[HSE06@PBE] PbF2 (Fm-3m): theoretical lowest direct band-gap energy E_dir = 5.832 eV [experiment: band gap 5.0 eV (cubic)]
[PBE+D3(BJ)] As2Se3 (C2/m), sheet, 2 layers: theoretical lowest direct band-gap energy E_dir = 0.788 eV [experiment: bulk As2Se3 (phase not stated): smallest direct gap 2.0 eV (single crystal, 300 K, optical absorption)]
[DFT (LDA)] B3 ZnO, (110) surface, 6.5 Å thick film: theoretical lowest direct band-gap energy E_dir = 1.338 eV [experiment: bulk ZnO (zinc blende, F-43m): band gap 3.27 eV]
[GLLB-SC] CdPbBr4 (P2/m), nanosheet, 1L: theoretical lowest direct band-gap energy E_dir = 4.948 eV
[DFT-PBE] RuIn3 (P42/mnm), (001) surface, 3.6 Å film (remark: doubtful: the gap is so narrow that the bands may be crossed or inverted): theoretical lowest direct band-gap energy E_dir = 0.181 eV
[HSE06@PBE] ordered Mg0.5Zn0.5O (R-3m), (10-10) surface, 5.2 Å thick film: theoretical lowest direct band-gap energy E_dir = 2.295 eV [experiment: Mg0.5Zn0.5O (alloy, P63mc): band gap 4.5 eV (film)]
[PBE+D3(BJ)] ε-InSe, nanosheet, 3-layer-thick film: theoretical lowest direct band-gap energy E_dir = 0.883 eV [experiment: InSe (P-6m2): optical gap 2.84 eV (film, 1 layer, 300 K, photoluminescence)]
[PBE0@PBE] Ga4In2SeS5 (Cm): theoretical lowest direct band-gap energy E_dir = 2.525 eV
[WC] ordered AlP0.5Sb0.5 (R3m): theoretical lowest direct band-gap energy E_dir = 0.319 eV
[DFT (LDA)] zinc-blende GaP, (110) surface, 5.8 Å thick film: theoretical lowest direct band-gap energy E_dir = 0.735 eV [experiment: bulk GaP (F-43m): smallest direct gap 2.77 eV (E0 transition)]
[HSE03] Al3GaSc2N6 (C2/m): theoretical lowest direct band-gap energy E_dir = 2.798 eV
[hybrid DFT (HSE06)] ordered Hf0.5Ti0.5O2 (Pmn21), (100) surface, 5.8 Å thick film: theoretical lowest direct band-gap energy E_dir = 5.793 eV